First-principles data

| Crystal | Space group | System | Method | Remark | Result | measured |
|---|---|---|---|---|---|---|
| InAg6Al | P4/mmm | - | GGA-PBEsol | - | density of electronic states g(E) within roughly 0.2 eV on either side of the Fermi level 0.256 states/eV per atom | - |
| Tl2GeClBr3 | Immm | - | GGA-PBEsol | - | theoretical direct gap Eg,dir 0.906 eV | - |
| CaZnSi | P6_3/mmc, hexagonal | -0.75% equibiaxial strain in (0001) | optPBE-vdW | - | theoretical electronic band gap 0.00 eV | - |
| Y3Tl | Pm-3m | -1.5% biaxial strain in the (111) plane | TPSS | - | density of electronic states g(E) within roughly 0.2 eV on either side of the Fermi level 1.442 states/eV per atom; Fermi-surface average of vF 2.320 10⁵ m/s; energy relative to the unstrained structure 4.333 meV/atom; mean in-plane stress σ∥ (positive = tensile) -1.667 GPa | - |
| La2Pt3ZnSn4 | P-4m2, tetragonal | - | SevenNet-l3i5 (machine-learned potential) | - | heat of formation -0.83 eV per atom | - |
| K2TeBrCl5 | I4mm, tetragonal | - | GW (G₀W₀@r2SCAN) | - | theoretical electronic band gap 3.98 eV | - |
| Ba2ZnO3 | P-3m1, trigonal | - | HSE | - | theoretical direct gap Eg,dir 3.708 eV | - |
| Na3P | Pm-3m | - | revTPSS | - | cell volume per atom 41.9 Å³/atom | Na3P (P63/mmc): volume 23.32 Å³/atom (165 K, diffraction) |
| Sc4IrCu3 | I4/mmm, tetragonal | 50% unlike-species pairs, I4/mmm ordering | PET-MAD-S 1.6 (machine-learned potential) | - | heat of formation -0.50 eV per atom | - |
| InZnVF6 | P312 | no spin | TM | doubtful: it includes the strain energy of another functional's geometry | energy relative to the ferromagnetically initialized configuration 1247 meV per V atom | - |
| Zr3O | R-3c, rhombohedral | +3% equibiaxial strain in (11-20) | SevenNet-0 (machine-learned potential) | - | energy relative to the unstrained structure 12.34 meV/atom; mean in-plane stress σ∥ (positive = tensile) 3.565 GPa | - |
| orthorhombic BaCu2Se2 | - | +3% equibiaxial strain in (001) | evGW@r2SCAN | - | theoretical direct gap Eg,dir 1.305 eV; median of the optical transition energies 4.713 eV | unstrained BaCu2Se2 (Pnma): band gap 1.63 eV (diffuse reflectance) |
| yttrium sulfide | Ia-3, cubic | - | r²SCAN | - | heat of formation -2.43 eV per atom | Y2S3 (P21/m): formation enthalpy -1180 kJ/mol (298 K) |
| KAlTe2 | I4/mcm, tetragonal | - | SevenNet-l3i5+D3(BJ) (machine-learned potential) | - | cell volume per atom 31.1 Å³/atom | - |
| Nb2Mo3 | R-3m, rhombohedral | - | r²SCAN | - | density of electronic states g(E) within roughly 0.2 eV on either side of the Fermi level 0.526 states/eV per atom | - |
| BaYFe2O5 | P4/mmm | - | HSE12s | not the ground state | theoretical electronic band gap 0.00 eV | - |
| Ir2SnPb7 | Cm, monoclinic | - | r2SCAN-L | - | density of electronic states g(E) within roughly 0.2 eV on either side of the Fermi level 0.427 states/eV per atom | - |
| Ba2SnTe3 | C2/c, monoclinic | (001) in-plane biaxial strain of +1.5%, no out-of-plane cell relaxation | GLLB-SC | - | theoretical direct gap Eg,dir 3.080 eV | - |
| B4P2BiSb | P3m1 | - | HSE | doubtful | theoretical direct gap Eg,dir 0.609 eV | - |
| TiCu5 | F-43m, cubic | +1.5% [110] uniaxial strain | r2SCAN+D3(BJ) | - | density of electronic states g(E) within roughly 0.2 eV on either side of the Fermi level 0.664 states/eV per atom; energy relative to the unstrained structure 1.685 meV/atom; axial stress under uniaxial loading (tensile positive) 2.914 GPa | - |
| BaAgInGa2 | Imm2, orthorhombic | - | GGA-PBEsol | - | cell volume per atom 23.8 Å³/atom | - |
| Hf6NiAs2 | P-62m, hexagonal | - | SevenNet-l3i5 (machine-learned potential) | - | lowest zone-centre optic mode frequency (negative when imaginary) 63.76 cm-1 | - |
| CsRbH2 | P4/mmm, tetragonal | -2.4% equibiaxial strain in (110) | GW (G₀W₀@PBE) | - | theoretical direct gap Eg,dir 4.712 eV | - |
| Mg4SiGe3P2As6 | P1, triclinic | -1.5% [001] uniaxial strain | r²SCAN | doubtful | effective mass of electrons 0.71 m_0 | - |
| PtTe | R-3m, rhombohedral | +1.5% [11-20]/[1-100] shear strain | r2SCAN+D3(BJ) | - | density of electronic states g(E) within roughly 0.2 eV on either side of the Fermi level 0.439 states/eV per atom; Fermi-surface average of vF 8.414 10⁵ m/s; energy relative to the unstrained structure 0.646 meV/atom; shear stress τ 0.599 GPa | - |
| MnFeCo6 | Cmmm, orthorhombic | - | GGA-PBEsol | doubtful | bulk modulus 193 GPa | - |
| Ba4Fe | Pm-3m | - | GGA-PBEsol | - | heat of formation 0.36 eV per atom | - |
| Cs2Rb2HgSb2 | R-3m, rhombohedral | +2% equibiaxial strain in (0001) | RS-DDH | - | theoretical direct gap Eg,dir 1.707 eV | - |
| PdNS2F6 | Cmmm, orthorhombic | - | SOGGA | - | density of electronic states g(E) within roughly 0.2 eV on either side of the Fermi level 0.387 states/eV per atom | - |
| Nb4Ga3 | P6/mmm, hexagonal | +0.5% [1-100] uniaxial strain | SG4 | - | density of electronic states g(E) within roughly 0.2 eV on either side of the Fermi level 0.841 states/eV per atom; energy relative to the unstrained structure 0.206 meV/atom; axial stress under uniaxial loading (tensile positive) 1.009 GPa | - |
| Mg2Cu2PAs | P-6m2 | - | r²SCAN | - | heat of formation -0.40 eV per atom | - |
| LiGeBiSe3 | P3m1, trigonal | - | r²SCAN | - | hole conductivity effective mass (directional harmonic mean) 0.737 m_0; modulus of rigidity (Hill average) 15.78 GPa; Young's modulus (Voigt–Reuss–Hill average) 41.68 GPa; stiffness matrix element C11 84.32 GPa; stiffness matrix element C12 28.76 GPa | - |